Compound; Symmetry; Case; Theory; Remark; Result; experiment
CaZrIr₂; P4/mmm; -; MS0; doubtful; "density of states within about 0.2 eV of the Fermi level 0.389 states/eV per atom; mean Fermi velocity 5.229 10⁵ m/s"; -
Ba₄Hg; I4/m; -; AM05; -; density of states within about 0.2 eV of the Fermi level 1.276 states/eV per atom; -
La₂PTe; P4/mmm; -; r2SCAN meta-GGA; -; "density of states within about 0.2 eV of the Fermi level 0.386 states/eV per atom; mean Fermi velocity 6.785 10⁵ m/s; Drude plasma energy (mean over directions) 4.062 eV; Drude plasma energy (in the basal plane) 4.109 eV; Drude plasma energy (along c) 3.966 eV; resistivity times mean free path, ρλ (mean over directions) 21.46 10⁻¹⁶ Ω m²"; -
MgHfIrAl; F4̄3m; -; MS0; -; "density of states within about 0.2 eV of the Fermi level 0.191 states/eV per atom; mean Fermi velocity 3.146 10⁵ m/s"; -
RhPt; Pmmn; -; OFR2; -; "density of states within about 0.2 eV of the Fermi level 1.645 states/eV per atom; mean Fermi velocity 3.300 10⁵ m/s; energy relative to the P4/mmm structure -4.15 meV/atom"; -
LaLu₂Ga₂; I4/mmm; -; DFT-LDA; -; density of states within about 0.2 eV of the Fermi level 0.725 states/eV per atom; -
LaY₂HfO; P4/mmm; -; r2SCAN meta-GGA; -; "density of states within about 0.2 eV of the Fermi level 1.043 states/eV per atom; Drude plasma energy (mean over directions) 3.587 eV; Drude plasma energy (in the basal plane) 3.414 eV; Drude plasma energy (along c) 3.910 eV; resistivity times mean free path, ρλ (mean over directions) 13.69 10⁻¹⁶ Ω m²; resistivity times mean free path, ρλ (in the basal plane) 17.11 10⁻¹⁶ Ω m²"; -
Hf₂Zr₂CN₃; Pmm2; -; HSE06 hybrid DFT; -; density of states within about 0.2 eV of the Fermi level 0.251 states/eV per atom; -
RhCuAs; F4̄3m; -; HSEsol+SOC; -; "density of states within about 0.2 eV of the Fermi level 0.494 states/eV per atom; mean Fermi velocity 7.836 10⁵ m/s"; -
GeSi₃; R3̄; -0.5% uniaxial strain along [0001]; DFT (PBEsol); -; "density of states within about 0.2 eV of the Fermi level 0.134 states/eV per atom; energy relative to the unstrained cell 0.224 meV/atom; uniaxial stress, positive in tension -0.729 GPa"; -
Ti₃C₂N; I4/mmm; -; r2SCAN meta-GGA; -; "density of states within about 0.2 eV of the Fermi level 0.250 states/eV per atom; Drude plasma energy (mean over directions) 5.323 eV; Drude plasma energy (in the basal plane) 5.298 eV; Drude plasma energy (along c) 5.373 eV; resistivity times mean free path, ρλ (mean over directions) 11.89 10⁻¹⁶ Ω m²; resistivity times mean free path, ρλ (in the basal plane) 11.96 10⁻¹⁶ Ω m²"; -
Ta₂VB₄; Immm; -; SCAN; -; density of states within about 0.2 eV of the Fermi level 0.337 states/eV per atom; -
YPtAuAg; I4̄m2; +1% uniaxial strain along [001]; DFT-LDA; -; "density of states within about 0.2 eV of the Fermi level 0.302 states/eV per atom; mean Fermi velocity 6.473 10⁵ m/s; energy relative to the unstrained cell 0.711 meV/atom; uniaxial stress, positive in tension 1.385 GPa"; -
Li₃Au; Fm3̄m; -; DFT (PBEsol); -; "density of states within about 0.2 eV of the Fermi level 0.330 states/eV per atom; mean Fermi velocity 7.260 10⁵ m/s; Drude plasma energy (mean over directions) 5.917 eV; resistivity times mean free path, ρλ (mean over directions) 12.39 10⁻¹⁶ Ω m²"; -
LaPtAuIn; R3m; -; r2SCAN meta-GGA; -; "density of states within about 0.2 eV of the Fermi level 0.534 states/eV per atom; mean Fermi velocity 6.049 10⁵ m/s; Drude plasma energy (mean over directions) 5.237 eV; Drude plasma energy (in the basal plane) 5.817 eV; Drude plasma energy (along c) 3.824 eV; resistivity times mean free path, ρλ (mean over directions) 13.31 10⁻¹⁶ Ω m²"; -
MgSnTe2; R-3m; at 0.5 GPa; r2SCAN meta-GGA; -; density of states within about 0.2 eV of the Fermi level 0.016 states/eV per atom; -
Ta₂AgPdAl₂; C2/m; -; HSE06 hybrid DFT; -; density of states within about 0.2 eV of the Fermi level 0.457 states/eV per atom; -
SnSi₃; Pmma; -1% uniaxial strain along [001]; optB86b-vdW; -; density of states within about 0.2 eV of the Fermi level 0.110 states/eV per atom; -
zinc(II) selenide; P6₃/mmc; -; r2SCAN+D3(BJ); -; density of states within about 0.2 eV of the Fermi level 0.077 states/eV per atom; -
La4O; Pm-3m; -; r2SCAN meta-GGA; -; density of states within about 0.2 eV of the Fermi level 1.079 states/eV per atom; -
V3MoN4; P-6m2; -; LAK; -; density of states within about 0.2 eV of the Fermi level 0.324 states/eV per atom; -
AuO; P42/mmc; -; rSCAN; -; "density of states within about 0.2 eV of the Fermi level 0.348 states/eV per atom; mean Fermi velocity 4.381 10⁵ m/s"; -
BaPt₃Si₂; P6/mmm; on the lattice of BaPt3Ge2; LAK; doubtful; density of states within about 0.2 eV of the Fermi level 0.549 states/eV per atom; -
TlTeS; Cmcm; at 4.5 GPa; HISS; doubtful: it relaxed to a cell whose proportions differ from the given one's by over 8%; density of states within about 0.2 eV of the Fermi level 0.115 states/eV per atom; -
SnGe3; R-3m; +2% uniaxial strain along [11-20]; DFT (PBEsol); -; "density of states within about 0.2 eV of the Fermi level 0.066 states/eV per atom; energy relative to the unstrained cell 2.751 meV/atom; uniaxial stress, positive in tension 1.724 GPa"; -
SnGe; R3̄m; +2% biaxial strain in the (0001) plane; DFT (PBEsol); -; "density of states within about 0.2 eV of the Fermi level 0.190 states/eV per atom; mean Fermi velocity 4.952 10⁵ m/s; energy relative to the unstrained cell 6.010 meV/atom; mean in-plane stress, positive in tension 1.694 GPa"; -
BaTeSe₂; P4mm; -; WC; doubtful: the k-points may have missed a band edge, or a crossing of bands; density of states within about 0.2 eV of the Fermi level 0.035 states/eV per atom; -
NbMo₂; Cmcm; at 2 GPa; DFT (PBEsol); -; density of states within about 0.2 eV of the Fermi level 0.513 states/eV per atom; -
HfAu; P4/nmm; -; rSCAN; -; density of states within about 0.2 eV of the Fermi level 0.462 states/eV per atom; -
IrAg₂CuAl₄; P3m1; +1.6% uniaxial strain along [11-20]; DFT (PBEsol); -; "density of states within about 0.2 eV of the Fermi level 0.237 states/eV per atom; energy relative to the unstrained cell 1.743 meV/atom; uniaxial stress, positive in tension 2.224 GPa"; -
Rh₂AgIn; P4/mmm; on the lattice of Rh2ZnIn; optB88-vdW; -; "density of states within about 0.2 eV of the Fermi level 1.030 states/eV per atom; mean Fermi velocity 3.230 10⁵ m/s"; -
Mn₃Sn; Pm3̄m; -; AM05; not the ground state; "density of states within about 0.2 eV of the Fermi level 1.056 states/eV per atom; mean Fermi velocity 1.924 10⁵ m/s; spin polarisation near the Fermi level -49.96 %; largest spin moment on one atom 3.155 μB"; Mn3Sn (P63/mmc): ordered moment 2.54 μB (single crystal, for Mn, single-crystal neutron diffraction at 300 K)